Calculations on GaLuO3 in C2/m, monoclinic with DFT-PBEsol yield a hole mass (harmonic mean over directions) of 1.152 m_e.
With PBE+D3, we obtain for MgZnO2 in C2/m (-2.4% uniaxial strain along [100]) a mean electron effective mass of 0.28 m_e.
Calculations on MnNbBaAs2 in I-4m2, tetragonal with DFT-PBEsol yield a net magnetic moment of 0.39 μB/atom.
With DFT-PBE, we obtain for SrGeO3 in R32 (at 5 GPa) a hole mass (harmonic mean over directions) of 2.259 m_e.
With HSE06@PBE, we obtain for a freestanding sheet of GeAsSe (+2% in-plane uniaxial strain perpendicular to the shortest lattice vector) a computed band gap of 2.50 eV.
With revPBE, we obtain for MnSi2 in Fm-3m a density of states within about 0.2 eV of the Fermi level of 0.661 states/eV per atom, a mean Fermi velocity of 4.761 10⁵ m/s, a spin polarisation near the Fermi level of -33.13 % and a largest spin moment on one atom of 1.608 μB.
Calculations on CsAuSe in Cmcm (+3.6% uniaxial strain along [100], other dimensions held) with MACE-MPA-0 (machine-learned potential) (remark: doubtful: it relaxed to a cell whose proportions differ from the given one's by over 8%) yield an energy relative to the unstrained cell of 3.639 meV/atom and a uniaxial stress, positive in tension of 0.779 GPa.
Calculations on Cu2Cd2S3Se in Cm, monoclinic with DFT-PBEsol yield a density of 5.145 g/cm³, a mean distance to the nearest neighbour of 2.325 Å, a lattice constant a of 14.76 Å, a lattice constant b of 3.857 Å, a lattice constant c of 6.701 Å and a β of the conventional cell of 116.9 °.
Calculations on NiMnLa2O6 in Fm-3m, cubic with DFT-r2SCAN yield a formation energy of -2.86 eV/atom.
Calculations on TaInLaKO6 in P4mm, tetragonal with DFT-PBEsol yield a volume of 13.6 Å³/atom.
Calculations on AuPt in P4/mmm, tetragonal (+1% isotropic strain within the (110) plane) with DFT-PBE (remark: without LO-TO splitting) yield a highest zone-center phonon frequency of 160 cm-1.
With DFT-r2SCAN, we obtain for a freestanding sheet of VSe2 (uniaxial Δa/a_0 = +1%, with a the shortest lattice vector) (remark: not the ground state; doubtful) a net magnetic moment of 0.32 μB/atom.
With DFT-PBE, we obtain for Ni6V6B in Fd-3m, cubic a lattice constant a of 10.69 Å.
Calculations on a freestanding sheet of Bi2Se3 with PBEsol+D3(BJ) yield a lowest optical phonon at the zone centre (negative if imaginary) of 43.47 cm⁻¹.
Calculations on MoReSSe3 in P3m1, trigonal with DFT-PBE (remark: doubtful) yield a largest spin moment on one atom of 0.398 μB.
With DFT-PBE, we obtain for Ti2TaZrSi4 in Cmmm, orthorhombic a density of states within about 0.4 eV of the Fermi level of 0.562 states/eV per atom.
With PBE0@PBE, we obtain for GaY2N3 in P3m1 a computed band gap of 2.60 eV.
With PET-OMat-S (machine-learned potential), we obtain for Ag2NiSn in Pm a volume of 17.3 Å³/atom.
Calculations on Bi2Y2Se3Te3 in Cm, monoclinic with vdW-DF-C09 yield a computed band gap of 1.04 eV.
Calculations on Ag2In2TeSe3 in Fmm2 with DFT-r2SCAN yield a bulk modulus of 48 GPa.
When RuNb (Pm-3m) is measured, the volume is 16.14 Å³/atom (diffraction). With SCAN, we obtain for B2 RuNb a volume of 15.7 Å³/atom.
Calculations on AlInSc2N4 in P2/m, monoclinic with DFT-PBEsol yield a computed band gap of 1.39 eV.
With DFT-PBEsol, we obtain for PdPtSi2 in Pmn21, orthorhombic (+1.6% strain applied along the [100] axis) a lattice constant a of 3.596 Å, a lattice constant b of 5.525 Å, a lattice constant c of 5.950 Å, a density of 10.05 g/cm³, a mean distance to the nearest neighbour of 2.422 Å and a shortest distance from Pd to its first shell of neighbours of 2.413 Å.
Calculations on ordered Ta0.5Nb0.5C in P-6m2, hexagonal with DFT-PBEsol yield a density of states within about 0.4 eV of the Fermi level of 0.742 states/eV per atom.
Measurements on Ta2O5 (phase not stated) find a band gap of 4.0 eV (n-type). Calculations on Ta2O5 in Pmmn, orthorhombic (-1.5% strain applied along the [010] axis) with HSE06@PBE yield a computed band gap of 4.20 eV.
With DFT-PBE, we obtain for Co4Cr8P11As in Pm, monoclinic a net magnetic moment of 0.26 μB/atom.
As measured, KTaO3 (Pm-3m) has a volume of 12.69 Å³/atom (298 K, diffraction). With DFT (LDA), we obtain for KTaO3 in Pm-3m (started as P4/mbm) a volume of 12.3 Å³/atom.
In the lab, Bi2SrO6 (P-31m) shows a band gap of 1.93 eV (PbSb2O6 type). With DFT-PBEsol, we obtain for Bi2SrO6 in P-31m, trigonal a computed band gap of 1.26 eV.
With PET-MAD-S 1.6+D3(BJ) (machine-learned potential), we obtain for IrPS in Pmn21, orthorhombic a lowest optical phonon at the zone centre (negative if imaginary) of 127.0 cm⁻¹.
In experiments on unstrained NiSi (Pnma), the volume is 12.15 Å³/atom (diffraction). With r²SCAN+rVV10, we obtain for NiSi in Pmmn, orthorhombic (+3.6% strain applied along the [010] axis) a volume of 11.3 Å³/atom.
With DFT-PBEsol, we obtain for Sn2ScAuO6 in Pmm2, orthorhombic a computed smallest direct gap of 1.079 eV.
Experimentally, ZrPbO3 (Pbam) has a volume of 14.27 Å³/atom (100 K, diffraction). Calculations on ZrPbO3 in I4/m, tetragonal with DFT-r2SCAN yield a volume of 17.3 Å³/atom.